Calculated properties

MEAM (force field) predicts that wurtzite AlN (space group P63mc) (+1.6% biaxial strain in the (10-10) plane, other dimensions held) has an energy relative to the unstrained cell of 8.311 meV/atom and a mean in-plane stress, positive in tension of 7.680 GPa. GGA-PBE predicts that α-AlLiO2 has a hole mass (harmonic mean over directions) of 1.790 m_e. GGA-PBEsol predicts that SnPdCuAg (space group Pm) has a volume of 15.9 Å³/atom. GGA-PBE gives SnCoAg2O4 (space group C2/m) (spin polarization neglected) a density of states within about 0.4 eV of the Fermi level of 0.287 states/eV per atom and an energy relative to the ferromagnetic start of 52.51 meV per Co atom. PBE+D3(BJ) gives ordered Hg0.5Zn0.5S (space group P63mc) (uniaxial [1-100] strain of +1.5%) a mean electron mass of 0.09 m_e. SevenNet-0 (machine-learned potential) predicts that Zn2In2O5 (space group P63/mmc) (remark: without LO-TO splitting) has a top optical phonon of 642 cm-1. PET-MAD-S 1.6 (machine-learned potential) gives Hg6SSe5 (space group P3m1) an elastic constant C44 of 12.41 GPa, a Poisson's ratio (Hill average) of 0.363, a longitudinal speed of sound in a polycrystal of 2.941 km/s, a transverse speed of sound in a polycrystal of 1.365 km/s and an elastic Debye temperature of 148.7 K. rev-vdW-DF2 gives Ge2As2STe4 (space group R3m) (+2% biaxial strain in the (0001) plane) a strain normal to the (0001) plane of -1.918 %. AM05 predicts that AgHf2 (space group I4/mmm) (ε_biax = +3% in the (001) plane, all other strains zero) (remark: without LO-TO splitting) has a top optical phonon of 153 cm-1. LDA gives ordered Cd0.5Zn0.5Se (space group R3m) ((0001) biaxial strain, ε = -1%) a lowest optical phonon at the zone centre (negative if imaginary) of 39.90 cm⁻¹. GGA-PBE gives WSSe (space group P-3m1) (P-3m1 chemical order, 10% hetero-pairs) (remark: doubtful: it includes the strain energy of another functional's geometry) an energy relative to the P3m1 order of -0.660 meV/atom. PBEsol+D3 gives ordered GaP0.5As0.5 (space group P3m1) (sheared by +4.5% between the [11-20] and [1-100] axes) a lowest optical phonon at the zone centre (negative if imaginary) of 57.41 cm⁻¹. MACE-MPA-0 (machine-learned potential) gives W2TaN3 (space group P-62c) ((0001) biaxial strain, ε = +1.2%) an energy relative to the unstrained cell of 7.263 meV/atom and a mean in-plane stress, positive in tension of 9.067 GPa. PBE+D3(BJ) predicts that In7P6As (space group R3m) (+0.8% biaxial strain in the (0001) plane) has a theoretical band gap of 0.31 eV. GGA-PBE predicts that ZrAl2BaO6 (space group P21/m) (fixed BaAl2TiO6 cell) has a hole mass (harmonic mean over directions) of 1.431 m_e. r²SCAN gives Nb3Hf2N5 (space group R-3m) (5 GPa) a density of states within about 0.2 eV of the Fermi level of 0.380 states/eV per atom. HSE06@PBE predicts that Zr2LaKO6 (space group P4/mmm) has a theoretical smallest direct gap of 5.138 eV. LAK predicts that Li2TaNbO6 (space group R-3) (+2% biaxial strain in the (0001) plane) has a mean electron mass of 0.66 m_e. MACE-MPA-0 (machine-learned potential) gives Cr3SnO8 (space group C2/m) (+0.75% biaxial strain in the (001) plane) an energy relative to the unstrained cell of 0.832 meV/atom and a mean in-plane stress, positive in tension of 1.616 GPa. AM05 gives PdPtSi (space group Pm) (remark: doubtful: it includes the strain energy of another functional's geometry) an energy of formation of -0.74 eV/atom. revPBE gives ordered Ti0.6Zr0.4N (space group R-3m) (remark: doubtful: it includes the strain energy of another functional's geometry) an energy of formation of -1.71 eV/atom. SevenNet-0 (machine-learned potential) predicts that CeCdCuO4 (space group I4mm) has an elastic constant C11 of 233.8 GPa, an elastic constant C12 of 146.6 GPa, an elastic constant C13 of 52.61 GPa, an elastic constant C33 of 162.6 GPa and an elastic constant C44 of -11.60 GPa. r²SCAN gives PbTiO3 (space group Amm2) a volume of 12.6 Å³/atom. As measured, PbTiO3 (P4mm) has a volume of 12.62 Å³/atom (298 K, diffraction). LDA predicts that GeBi2Ga2Te7 (space group P3m1) (remark: doubtful: the average over energy may be far from the value at the Fermi level itself, and can even change the other way) has a density of states within about 0.4 eV of the Fermi level of 0.356 states/eV per atom.